DFT results

formula  space group  case  functional  remark  result  observed
ordered ZnS0.5Se0.5  P3m1  (11-20) surface, 5.9 Å film  DFT (PBE)  -  surface energy per unit area 0.32 J m⁻²  -
monoclinic scandium sesquioxide  -  neutral O_i defect, 30-atom cell, O-rich  DFT (PBE)  -  E_f 1.49 eV  -
skippenite (Bi2Se2Te)  R-3m  freestanding sheet, 3 layers  HSE06@PBE  -  ionisation energy 5.68 eV  -
scheelite lanthanum orthoniobate  -  -  HSE06@PBE  -  calculated minimum direct band gap 6.299 eV  LaNbO4 (monoclinic fergusonite, C2/c): band gap 4.35 eV (powder, UV-vis diffuse reflectance)
elemental tin  -  (110)-cut slab, about 10 Å thick, with In for the outermost Sn  MS2  -  WF 4.15 eV  -
Sb2SeSI2  Pmc21  -  PBE+D3(BJ)  -  enthalpy of mixing ΔH_mix from the Pnma end members SbSeI and SbSI 4.109 meV/atom  -
Pd2Pt2Al3Ge  P1  -  DFT (r2SCAN)  doubtful: it includes the strain energy of another functional's geometry  formation energy from the elements -0.85 eV/atom  -
La2CCl  R-3m  (11-20) surface, 3.8 Å film  DFT (PBEsol)  -  DOS within ~0.2 eV of EF 0.952 states/eV per atom  -
Ti4NbN5  R-3m  neutral Ti-on-Nb antisite, 40-atom cell, from the pure elements  DFT (r2SCAN)  doubtful: it includes the strain energy of another functional's geometry  E_f -1.64 eV  -
AuLiTe4  P2/c  (010) surface, 8.8 Å film  DFT (PBEsol)  -  surface energy per unit area 0.28 J m⁻²  -
GaAlO3  R-3  (10-11) surface, 8.1 Å film  DFT (PBEsol)  -  ionisation energy 7.27 eV  -
SrZn2Sb2  P-3m1  neutral H interstitial, 30-atom cell  DFT (PBEsol)  -  maximum host-atom displacement Δr_max 0.498 Å  -
YBiO4  I41/amd  Ba_Y defect, 1 in 4  SevenNet-l3i5 (machine-learned potential)  -  energy of substitution 4.63 eV  -
ordered Al0.75In0.25N  Pm-3m  -  revTPSS  -  calculated max. energy gap near EF 2.244 eV; calculated E_gap (HOMO-LUMO) 2.244 eV  -
Zn15PS14  Cm  -  DFT (PBE)  -  calculated max. energy gap near EF 1.747 eV; calculated E_gap (HOMO-LUMO) 0.000 eV  -
Au  Im-3m  (111) surface, 9.4 Å film  DFT (PBEsol)  -  surface energy per unit area 1.27 J m⁻²  Au (fcc, Fm-3m): mean surface energy 1.4 J/m²
indium monobromide  Cmcm  Hg_In defect, 1 in 12  MACE-MPA-0 (machine-learned potential)  doubtful: it relaxed to a cell whose proportions differ from the given one's by over 8%  energy of substitution 0.60 eV  -
Cr3TaCN3  P3m1  -  DFT (LDA)  -  DOS within ~0.4 eV of EF 0.481 states/eV per atom  -
Hf2CSi  Imm2  (100) surface, 9.3 Å film  DFT (PBEsol)  -  surface energy per unit area 1.99 J m⁻²  -
2H-stannic sulfide  P-3m1  freestanding sheet, 3 layers  HSE06@PBE  -  ionisation energy 7.24 eV  SnS2 (P-3m1): ionisation energy 6.44 eV (single crystal, 300 K, slight surface contamination, possible band bending, XPS)
VCo2Sn  Fm-3m  (110) surface, 4.3 Å film  RPBE  doubtful  DOS within ~0.2 eV of EF 1.044 states/eV per atom; spin polarisation near the Fermi level 8.22 %; maximum local spin moment 0.746 Bohr magnetons  -
Al8P3As2Sb3  P3m1  neutral As-on-Sb antisite (site 1 of 3), 48-atom cell, from the pure elements  MACE-MPA-0 (machine-learned potential)  -  E_f -0.89 eV  -
NiAs-type CrSb  P63/mmc  (10-10) surface, 10.4 Å film  DFT (PBE)  doubtful: a reported test of magnetic order or of stability may not show what is said of it  net magnetization 1.48 μB per atom  -
Sr6AlGaN6  P-6  neutral H interstitial, 28-atom cell, from the pure elements  DFT (PBE)  -  E_f -0.04 eV  -